Simulation summary

Compound  Space group  Case  Theory  Remark  Result  experiment
Ag$_{8}$GeAs$_{7}$Se$_{16}$  P$\bar{1}$, #2  -  r²SCANh  -  volume 22.1 Å³ per atom  -
Sr2As2O7  C2/m  -  r2SCAN  -  density 4.06 g/cm³; energy above competing phases 38 meV/atom; cohesive energy 4.90 eV/atom  -
stannite-type Cu$_{2}$MgSnSe$_{4}$  -  -  r²SCAN+rVV10  -  formation energy -0.60 eV per atom  -
FeCoSi$_{2}$  P2$_{1}$, #4  -  PBEsol  41% if the elements aren't told apart  share of the equilibrium shape on its main form of face 13 %  -
Rb2C2O4  Pbam  -  r²SCAN+rVV10  -  volume 15.6 Å³ per atom  volume 16.09 Å³/atom (diffraction)
Hg$_{2}$Cd$_{3}$SeS$_{4}$  I$\bar{4}$m2, #119  Li on the Cd site  the study of a defect (r²SCAN+rVV10, against HSE06's band edges)  -  defect's formation energy in mid-gap, under the growth that favours it 0.37 eV; defect's formation energy in mid-gap on its cheapest site, under the growth that favours it 0.37 eV  -
Rb$_{2}$AsS$_{3}$  C2/m, #12  -  r2SCAN  -  density 2.74 g/cm³; energy above competing phases 36 meV/atom; cohesive energy 3.12 eV/atom  -
CaHf$_{4}$N$_{5}$  I4/m, #87  -  r2SCAN  95% if the elements aren't told apart  share of the equilibrium shape on its main form of face 59 %  -